Calculated properties

crystal, symmetry, case, functional, remark, result, expt.
tetragonal YO2, "P4_2/mnm, #136", -, TASK, -, DOS within ~0.2 eV of EF 1.779 states/eV per atom, -
hexagonal Hf3InN2, "P6_3/mmc, #194", external pressure of 16 GPa, BEEF-vdW, -, DOS within ~0.4 eV of EF 0.408 states/eV per atom, -
triclinic GaB4As3PSb, "P1, #1", external pressure of 12 GPa, PBEsol, -, cell volume per atom 14 Å³/atom, -
rhombohedral bismuth triselenide, "R-3m, #166", "+3% [1-100] uniaxial strain, lateral dimensions fixed", GFN1-xTB (tight binding), -, E_strain 5.474 meV atom⁻¹; uniaxial stress (tension positive) 2.214 GPa, -
cubic CaNiO3, "Pm-3m, #221", -, MN15-L, -, calculated Eg 0.0 eV, -
hexagonal LaLi3Al2, "P6/mmm, #191", -, MACE-MPA-0 (machine-learned potential), -, cell volume per atom 21 Å³/atom, -
tetragonal Ba4Zr3O10, "I4/mmm, #139", -, GAM, doubtful, direction-averaged hole mass mh (harmonic mean) 1.666 m_e, -
monoclinic Bi2AsS2, "C2/m, #12", -, HSE06, -, calculated Eg (direct) 0.763 eV; optical transition energy (median) 3.578 eV, -
tetragonal NbMnGa, "I4mm, #107", -, MACE-MPA-0 (machine-learned potential), -, minimum optical phonon frequency ω_min at the Γ point (imaginary modes negative) 109.8 cm^-1, -
rhombohedral In5AuAlN7, "R3m, #160", -, r2SCAN, -, cell volume per atom 12 Å³/atom, -
tetragonal Fe3Ni5, "P4/mmm, #123", external pressure of 9 GPa, mBEEF, -, DOS within ~0.2 eV of EF 0.568 states/eV per atom; degree of spin polarisation around EF -53.97 %; largest local magnetic moment (spin contribution) 2.858 Bohr magnetons, -
tetragonal MoPt5, "P4/mmm, #123", -, PET-OMat-S (machine-learned potential), -, minimum optical phonon frequency ω_min at the Γ point (imaginary modes negative) 49.59 cm^-1, -
monoclinic Cu2CdGeSeS3, "Cm, #8", "Cm-ordered, unlike-pair fraction 50%", PBEsol, -, cell volume per atom 20 Å³/atom, -
C6H4Br2O2S, Pc, -, r²SCAN+D3(BJ), doubtful, CBM effective mass 1.00 m_e, -
BaTa3O8, C2/m, -, PBEsol, -, cell volume per atom 17 Å³/atom, -
Y3ScGa4O12, Pm, -, HSE06, -, avg. NN distance at the Ga site (6 neighbors) 1.987 angstrom, -
Sc2BiSbO6, R3, -, PBEsol, -, bulk elastic modulus 67 GPa, -
chalcopyrite ZnSiAs2, I-42d, "+3.6% uniaxial strain along [001], other dimensions held", r2SCAN, -, direction-averaged hole mass mh (harmonic mean) 0.192 m_e; E_strain 9.787 meV atom⁻¹; uniaxial stress (tension positive) 4.113 GPa, -
orthorhombic Sn5C3Si2, "Imm2, #44", -, PET-MAD-S 1.6 (machine-learned potential), -, minimum optical phonon frequency ω_min at the Γ point (imaginary modes negative) -640.8 cm^-1, -
monoclinic Ge3As2Sb, "C2/m, #12", "+3% (001) biaxial strain, out-of-plane dimension fixed", r²SCAN+D3(BJ), -, E_strain 14.74 meV atom⁻¹; direction-averaged in-plane stress σip (positive for tension) 3.066 GPa, -
Bi2Te3, Imm2, -, MS1, -, cell volume per atom 36 Å³/atom, Bi2Te3 (R-3m): volume 33.95 Å³/atom (diffraction)
tetragonal UIn, "P4/mmm, #123", -, optB88-vdW, doubtful, largest local magnetic moment (spin contribution) 1.623 Bohr magnetons, -
triclinic silicon dioxide, "P1, #1", -1% [100] uniaxial strain, PBEsol, doubtful: it relaxed to a cell whose proportions differ from the given one's by over 8%, direction-averaged hole mass mh (harmonic mean) 4.725 m_e; E_strain 0.585 meV atom⁻¹; uniaxial stress (tension positive) -1.022 GPa, -
rhombohedral Hf2GaN, "R3m, #160", -, MACE-MPA-0 (machine-learned potential), -, bulk elastic modulus 141 GPa, -
BaCuSO, Pmmm, -, HSE03+SOC, -, cell volume per atom 20 Å³/atom, -
tetragonal YbFe2Ge2, "I4/mmm, #139", magnetic ordering: ferromagnetic, r²SCAN+rVV10, -, E_form -0.4 eV/atom, -
tetragonal Sc2ZnSb4, "P-4m2, #115", "biaxial ε∥ = -1.6%, (001) plane", PBEsol, -, cell volume per atom 23 Å³/atom, -
orthorhombic Pt2Al, "Pnma, #62", "biaxial ε∥ = +2.4%, (010) plane", r2SCAN, -, DOS within ~0.4 eV of EF 0.353 states/eV per atom; direction-averaged in-plane stress σip (positive for tension) 5.591 GPa, -
orthorhombic ordered Mo0.25W0.75, "Cmcm, #63", -, PBEsol, -, ρ_calc 17.19 g cm⁻³; average nearest-neighbor distance 2.726 angstrom; a 6.306 angstrom; cell length b 8.912 angstrom; unit-cell parameter c 4.451 angstrom; avg. NN distance at the W site (14 neighbors) 2.909 angstrom, -
Y5NiS4, I4/m, -, MACE-MPA-0 (machine-learned potential), -, E_form -1.7 eV/atom, -
C4H9NO2Se, P-1, "+1% uniaxial strain along [010], other dimensions held", r²SCAN+D3(BJ), -, average nearest-neighbor distance 1.152 angstrom; shortest Se–neighbor distance in the first coordination shell 1.468 angstrom; largest Se–ligand distance in the first coordination shell 1.468 angstrom, -
HgCd2Te3, Imm2, -, PBEsol, -, bulk elastic modulus 42 GPa, -